DFT results

- rutile GeO2 (P42/mnm), at 12 GPa: PBEsol lattice constant a 4.341 Å, unit cell dimension c 2.863 Å, mass per unit volume 6.440 g/cm^3, average nearest-neighbor distance 1.867 Å, min. Ge–1NN distance 1.867 Å, longest center-to-vertex distance in the Ge coordination polyhedron 1.871 Å [measured: GeO2 (P42/mnm) at ambient pressure: a = 4.396 Å (298 K, X-ray powder diffraction); GeO2 (argutite, P42/mnm) at ambient pressure: density = 6.28 g/cm³ (from X-ray cell)]